MACE-MPA-0 (machine-learned potential) run on Fe2 In1 Ti1 (P4/mmm) finished: volume = 14 Å³ per atom
MACE-MPA-0 (machine-learned potential) run on Mg2Hg3SSe4 (R3m) (remark: without LO-TO splitting) finished: top zone-centre optical mode = 288 cm⁻¹
DFT-PBEsol run on KAgMnCl6 (P312) finished: elastic stiffness constant C44 = 6.22 GPa, highest spin magnetic moment among all atomic sites = 2.749 Bohr magnetons, VRH Poisson's ratio = 0.364, isotropic aggregate VP = 2.798 km s⁻¹, vt (polycrystal) = 1.294 km s⁻¹, Debye temperature from elastic constants = 144.3 K
HISS run on Mo2WPt6Cu3 (Cmmm), +2% biaxial strain in the (001) plane finished: calculated electronic band gap = 0.0 eV
DFT-PBEsol run on CuZr (Pm-3m) finished: E_form = -0.1 eV per atom
DFT-r2SCAN run on Hg1 Mg1 Mn2 Te4 (R3m) (remark: not the ground state) finished: electron effective mass m* = 0.09 m₀
DFT-PBEsol run on ZnGa2Po4 (C2) (remark: doubtful: the gap is so narrow that the bands may be crossed or inverted) finished: calculated electronic band gap = 0.0 eV
DFT-r2SCAN run on CaLaAlSn (Amm2) finished: E_form = -0.6 eV per atom
DFT-r2SCAN run on Cu2 Ni3 Sn2 (C2/m), (001) biaxial strain, ε∥ = +1.5%, ε⊥ = 0 finished: calculated electronic band gap = 0.0 eV
HSE06+D3(BJ) run on I1 Te2 (C2/m) finished: volume = 35 Å³ per atom; vs experimental value: I1 Te2 (Pnma): volume = 35.98 Å³/atom (diffraction)
M06-SX run on Ag3 In2 (P-3m1) finished: DOS near EF (about ±0.2 eV) = 0.217 states/eV per atom
SCAN run on h-BN, under uniaxial strain of +1% in the [1-100] direction finished: calculated electronic band gap = 4.0 eV; vs experimental value: unstrained BN (hexagonal, P63/mmc): band gap = 6.0 eV (direct)
DFT-r2SCAN run on Ag2 Ga1 Pt2 (Immm), keeping the Mg₂Pt₂Ga lattice finished: nearest-neighbor distance averaged over all atoms = 2.607 angstrom, average Ag-site bond length (15 nearest neighbors) = 3.102 angstrom
DFT-PBEsol run on ScAgSn2Se4 (P1) finished: ΔE relative to the P2/m configuration = -21.94 meV atom⁻¹
PET-OMat-S (machine-learned potential) run on stannite-type Cu₂HgSnSe₄, biaxially strained by -1% in the (001) plane finished: strain energy Es = 0.764 meV atom⁻¹, average in-plane stress (σxx + σyy)/2 (tensile > 0) = -0.510 GPa
GW (G0W0@PBE) run on O3 Y2 (Pbca) finished: calculated lowest direct band-gap energy E_dir = 5.781 eV; vs experimental value: O3 Y2 (Ia-3): band gap = 5.6 eV (approximate value)
DFT-PBEsol run on C1 P1 V3 (Cmcm), biaxially strained by +1% in the (001) plane finished: volume = 11 Å³ per atom
DFT-r2SCAN run on AlB2-type VB₂ finished: D_calc = 5.181 g/cm^3, nearest-neighbor distance averaged over all atoms = 1.912 angstrom, lattice parameter along the a axis = 2.985 angstrom, c-axis length = 3.013 angstrom, average V-site bond length (12 nearest neighbors) = 2.289 angstrom; vs experimental value: density = 5.1 g/cm³ (AlB2 type, X-ray density), a = 2.998, c = 3.056 Å (C32, V-rich)
PET-MAD-S 1.6 (machine-learned potential) run on Pb3SnS4 (Pm-3m) finished: bulk modulus B = 57 GPa
DFT-PBEsol run on Ba1 La1 Mn1 O4 (I4mm) finished: DOS near EF (about ±0.2 eV) = 0.167 states/eV per atom, spin polarization near EF = 47.80 %, highest spin magnetic moment among all atomic sites = 3.486 Bohr magnetons
BEEF-vdW run on Cu2 Ge1 Hg1 S2 Se1 Te1 (Cm) finished: E_form = -0.2 eV per atom
WC run on Co2PtAl4 (R-3m) finished: DOS near EF (about ±0.2 eV) = 0.386 states/eV per atom
DFT-PBEsol run on CuTaF6 (P42/mcm) finished: lowest q = 0 optical phonon frequency ν_opt (minus sign if imaginary) = -37.41 cm⁻¹, mean electronic dielectric constant ε∞ = 3.744, mean long-wavelength refractive index = 1.935
vdW-DF-C09 run on Mn3 Pd1 Pt2 (P3m1), FM spin arrangement finished: calculated electronic band gap = 0.0 eV
optB88-vdW run on Mo3 Se7 Te1 V1 (P3m1) (remark: doubtful: it includes the strain energy of another functional's geometry) finished: E_form = -0.6 eV per atom
DFT-PBEsol run on Lu3 O1 Ti1 (P4/mmm), keeping the Gd₃TiO lattice (remark: doubtful) finished: magnetic moment per atom = 0.4 μ_B/atom
DFT-r2SCAN run on Cd3 Pb3 S1 Se5 (P3m1) finished: lattice parameter along the a axis = 4.376 angstrom, c-axis length = 23.88 angstrom, D_calc = 5.810 g/cm^3, nearest-neighbor distance averaged over all atoms = 2.745 angstrom
MS1 run on Ti2 W1 Zr1 (P4/mmm) finished: calculated electronic band gap = 0.0 eV
mTASK run on C2 O4 Pt1 (P2₁/c) finished: photon energy at which the absorption coefficient reaches 10 μm⁻¹ = 2.420 eV, R(589 nm) = 14.61 %, index of refraction n for 589 nm light = 2.237, imaginary refractive index (589 nm) = 0.001, index of refraction n for 193 nm light = 1.713, imaginary refractive index (193 nm) = 0.276
DFT-r2SCAN run on Cu4Si (I4/m), +1% uniaxial strain along [110], other dimensions held finished: DOS near EF (about ±0.2 eV) = 0.245 states/eV per atom
MACE-MPA-0+D3(BJ) (machine-learned potential) run on Ca2 Cr1 O6 Ta1 (C2/m) (remark: without LO-TO splitting) finished: top zone-centre optical mode = 838 cm⁻¹
PET-OMat-S (machine-learned potential) run on Sr3FeNb2O9 (P-3m1) finished: Hill shear modulus = 70.10 GPa, polycrystalline Young's modulus (Hill) = 162.1 GPa, elastic stiffness constant C11 = 176.4 GPa, elastic stiffness constant C12 = 33.84 GPa, elastic stiffness constant C13 = 27.55 GPa, elastic stiffness constant C33 = 175.8 GPa